Simulation summary

| Compound | Space group | System | Method | Remark | Result | measured |
|---|---|---|---|---|---|---|
| cubic TiNbRu2 | Fm-3m, No. 225 | - | DFT-PBE | - | mean Fermi velocity 3.280 10⁵ m/s | - |
| B2 AuZn | Pm-3m, No. 221 | - | RPBE | doubtful | mean Fermi velocity 15.19 10⁵ m/s | - |
| tetragonal InBi | P4/nmm, No. 129 | - | optB88-vdW | doubtful: the k-mesh, or the interpolation on it, may be too coarse | mean Fermi velocity 6.191 10⁵ m/s | - |
| HgZn2Sn | F-43m | - | DFT-PBEsol | - | mean Fermi velocity 11.37 10⁵ m/s | - |
| L12 LaSn3 | - | - | DFT-PBEsol | - | mean Fermi velocity 6.297 10⁵ m/s; shear modulus (Hill average) 33.16 GPa; Young's modulus (Hill average) 84.88 GPa; elastic constant C11 94.85 GPa; elastic constant C12 48.97 GPa; elastic constant C44 42.44 GPa | Young's modulus 64 GPa (nanoindentation), C11 70.5 GPa (295 K, inelastic neutron scattering), C12 42 GPa (295 K, inelastic neutron scattering), C44 33.5 GPa (295 K, inelastic neutron scattering) |
| CsCl-type IrAl | - | at a pressure of 1.5 GPa | revTPSS | - | mean Fermi velocity 4.841 10⁵ m/s | - |
| cubic Mo3Ni | Pm-3m, No. 221 | cell parameters taken from Fe3Ni | DFT-PBE | - | mean Fermi velocity 7.828 10⁵ m/s; largest spin moment on one atom 0.000 μB | - |
| cubic VH2 | Fm-3m, No. 225 | cell parameters taken from TiH2 | DFT-r2SCAN | - | mean Fermi velocity 3.598 10⁵ m/s; spin polarisation near the Fermi level 27.48 %; largest spin moment on one atom 1.649 μB | - |
| InNaO | P4/mmm | - | DFT-r2SCAN | doubtful | mean Fermi velocity 6.702 10⁵ m/s | - |
| cubic YGa3 | Pm-3m, No. 221 | - | DFT-r2SCAN | doubtful | mean Fermi velocity 6.974 10⁵ m/s | - |
| TiAl | Cmmm | - | DFT-r2SCAN | doubtful | mean Fermi velocity 4.091 10⁵ m/s | - |
| tetragonal TiO | P42/mmc, No. 131 | at a pressure of 10 GPa | DFT-r2SCAN | - | mean Fermi velocity 2.271 10⁵ m/s | - |
| L11 NiCu | - | - | rev-vdW-DF2 | - | mean Fermi velocity 3.699 10⁵ m/s | - |
| L12 Pt3Zn | Pm-3m, No. 221 | +3% strain along [001], no Poisson relaxation | DFT-PBEsol | doubtful | mean Fermi velocity 3.911 10⁵ m/s | - |
| tetragonal Ti2PtCu | P4/mmm, No. 123 | - | DFT (LDA) | doubtful | mean Fermi velocity 2.460 10⁵ m/s | - |
| HfSi | Cmmm | on the lattice of TiSi | WC | - | mean Fermi velocity 6.966 10⁵ m/s | - |
| CsCl-type CdAu | - | - | DFT-PBE | doubtful | mean Fermi velocity 15.14 10⁵ m/s | - |
| PtCu3 | Pm-3m | - | DFT-PBEsol | doubtful | mean Fermi velocity 5.061 10⁵ m/s | - |
| Ti2Se | P-3m1 | - | DFT-PBE | - | mean Fermi velocity 1.854 10⁵ m/s | - |
| B2 RuAl | Pm-3m, No. 221 | - | PBE+SOC | doubtful | mean Fermi velocity 5.721 10⁵ m/s | - |
| rhombohedral NiCoO2 | R-3m, No. 166 | - | DFT-r2SCAN | - | mean Fermi velocity 4.035 10⁵ m/s | - |
| trigonal ZrMoN2 | P-3m1, No. 164 | (11-20) in-plane biaxial strain of +3% | r²SCAN+rVV10 | doubtful | mean Fermi velocity 3.167 10⁵ m/s | - |
| orthorhombic Hf2GaAl | Cmmm, No. 65 | (010) in-plane biaxial strain of +1% | DFT-PBE | doubtful | mean Fermi velocity 4.382 10⁵ m/s | - |
| tetragonal NiCuAl2 | P4/mmm, No. 123 | cell parameters taken from RuCuAl2 | DFT (LDA) | doubtful | mean Fermi velocity 9.910 10⁵ m/s | - |